First-principles data

Bi₂O₂Se (P3̄) was studied in r2SCAN, where its static dielectric constant equals 87. Experimentally, Bi2O2Se (I4/mmm) has a static permittivity of 510 (in the basal plane, oscillator fit to far-infrared reflectivity).
KSeCN (R3m) was studied in r2SCAN+rVV10, where its static dielectric constant equals 9.
Within r2SCAN+rVV10, SbI₃ (C2/m) is found to have a static dielectric constant of 34. When SbI3 (R-3) is measured, the static permittivity is 9.1 (at 3.75e8 Hz).
Within r2SCAN+rVV10, Sb2TeSe2 (P-3m1) is found to have a static dielectric constant of 170.
Within r2SCAN+rVV10, CuLuTe₂ (P2/m) is found to have a static dielectric constant of 18.
Within r2SCAN, BeLi₂H₄ (Pc) is found to have a static dielectric constant of 7.
Within r2SCAN, RbTaMoO6 (Cc) is found to have a static dielectric constant of 58.
V₂NaKO₆ (C2/c) was studied in r2SCAN, where its static dielectric constant equals 7.
Cu₂RbI₃ (Cmcm) was studied in r2SCAN+rVV10, where its static dielectric constant equals 8.
LuBO₃ (C2/m) was studied in r2SCAN, where its static dielectric constant equals 7.
Within r2SCAN+D4, ZrO(SO4) (Cmc21) is found to have a static dielectric constant of 9.
Within r2SCAN+D4, NbO₄Cl (P2₁) is found to have a static dielectric constant of 35.
dolomite-type BaTiB₂O₆ was studied in r2SCAN, where its static dielectric constant equals 17. Experiment gives BaTiB2O6 (R-3) a static permittivity of 11.5 (ceramic, microwave frequency).
Within r2SCAN+rVV10, NbWO5(ClO2) (P-1) is found to have a static dielectric constant of 20.
Within r2SCAN, Au₃CsTe₂ (P3̄m1) is found to have a static dielectric constant of 11.
BaSb₂O₆ (P3̄1m) was studied in r2SCAN+rVV10, where its static dielectric constant equals 9.
Within r2SCAN+rVV10, ordered Na₀.₅Li₀.₅F (P4̄m2) is found to have a static dielectric constant of 4.
Within r2SCAN+rVV10, LiAlF4 (P21/c) is found to have a static dielectric constant of 6.
Within r2SCAN+rVV10, TlGeSbTe3 (P3m1) is found to have a static dielectric constant of 205.
Within r2SCAN, alpha-BaZrP₂O₈ is found to have a static dielectric constant of 14.
Cr₃Sc₂O₁₂ (Ia3̄d) was studied in r2SCAN, where its static dielectric constant equals 13.
Within r2SCAN, NbTiLuO₆ (R3) is found to have a static dielectric constant of 19.
Within r2SCAN, VNaO₃ (R3m) is found to have a static dielectric constant of 18. When VNaO3 (C2/c) is measured, the static permittivity is 17 (single crystal, along c).
GaS (C2/m) was studied in r2SCAN+D4, where its static dielectric constant equals 10. In the lab, GaS (P63/mmc) shows a static permittivity of 8.63 (average over crystal directions).
Within r2SCAN+rVV10, Zn₂Si₂O₉B₂ (P4̄) is found to have a static dielectric constant of 5.
Within r2SCAN+rVV10, cubic perovskite CaCsBr₃ (Pm3̄m) is found to have a static dielectric constant of 9.
TaThLaO₆ (P321) was studied in r2SCAN, where its static dielectric constant equals 23.
PdNa₂TeSe (Cmc2₁) was studied in r2SCAN, where its static dielectric constant equals 14.
Cu₂SiSe₃ (Cc) was studied in r2SCAN, where its static dielectric constant equals 12.
Within HSE06+D3, PTeI (R3m) is found to have a static dielectric constant of 54.
Within r2SCAN+rVV10, GaNaSeS (Fmmm) is found to have a static dielectric constant of 12.
In₂Ba₃O₅F₂ (I4/mmm) was studied in HSE06, where its static dielectric constant equals 28.